VFeCoAl (F4̄3m, no. 216) was studied in PBEsol+DMFT, where its largest persistent d-electron local moment in the paramagnet equals 0.459 μ_B, its largest instantaneous d-electron local moment equals 1.798 μ_B and its mass enhancement m*/m equals 1.713.
Within SG4, Cd₃ZnS₄ (P4̄3m, no. 215) (1.5 GPa) is found to have a volume per atom of 22.8 Å3/atom.
Ca4BaTe5 (I4/mmm) was studied in PBEsol, where its elastic stiffness c13 equals 12.53 GPa, its elastic stiffness c33 equals 89.85 GPa, its elastic stiffness c44 equals 15.71 GPa, its ν_VRH equals 0.252, its longitudinal sound speed in the polycrystalline material equals 3.834 km s⁻¹ and its transverse sound velocity vt of the polycrystalline aggregate equals 2.209 km s⁻¹.
Within PBEsol, VSn3O8 (Immm) is found to have a computed VBM–CBM gap of 0.32 eV.
Na₂PtI₄Br₂ (P1̄, no. 2) was studied in HSE06+D3(BJ), where its bulk modulus K equals 18 GPa.
Y₂ZrAl₆ (P6/mmm, no. 191) was studied in revTPSS, where its computed VBM–CBM gap equals 0.00 eV.
ScInN2 (R-3m) was studied in PET-OMAD-S (machine-learned potential), where its elastic stiffness c44 equals 97.46 GPa, its ν_VRH equals 0.245, its longitudinal sound speed in the polycrystalline material equals 7.131 km s⁻¹, its transverse sound velocity vt of the polycrystalline aggregate equals 4.143 km s⁻¹ and its elastic Debye temperature θD equals 600.3 K.
SrCaPd₂O₆ (Amm2, no. 38) was studied in r²SCAN, where its average distance from Sr to its 8 nearest neighbors equals 2.524 Å.
cubic K₂LiAlH₆ (ε_biax = +1.6% in the (001) plane) was studied in r²SCAN, where its wavenumber of the lowest-lying optical phonon at the Brillouin zone centre (negative if imaginary) equals 147.7 cm⁻¹, its mean high-frequency relative permittivity equals 3.245, its isotropically averaged refractive index n(λ → ∞) equals 1.802 and its birefringence (ne − no) equals -0.014.
CsKAuBi (Ama2, no. 40) was studied in r²SCAN (remark: doubtful), where its static dielectric constant ε0 equals 12.7.
Within r²SCAN+rVV10, MgCd₅S₆ (Cm, no. 8) (-3.6% equibiaxial strain in (010), other strain components zero) is found to have a computed smallest direct gap of 1.986 eV.
Cs₃KAu₂P₂ (Pm, no. 6) was studied in DSH+SOC, where its computed VBM–CBM gap equals 1.76 eV.
Within HSE06+D3, orthorhombic Sb2Se3 (Pnma) (-1% biaxial strain in the (100) plane) is found to have a volume per atom of 27.4 Å3/atom. As measured, unstrained Sb2Se3 (Pnma) has a volume of 26.92 Å³/atom (diffraction).
Within r²SCAN+D3(BJ), ZrS2 (R-3m) is found to have a volume per atom of 23.2 Å3/atom.
Within OFR2, MgSc3Ag2 (P4/mmm) is found to have a volume per atom of 20.6 Å3/atom.
ScAlN2 (P-4m2) (+2% biaxial strain in the (110) plane, other dimensions held) was studied in DD-RSH-CAM, where its computed VBM–CBM gap equals 3.93 eV.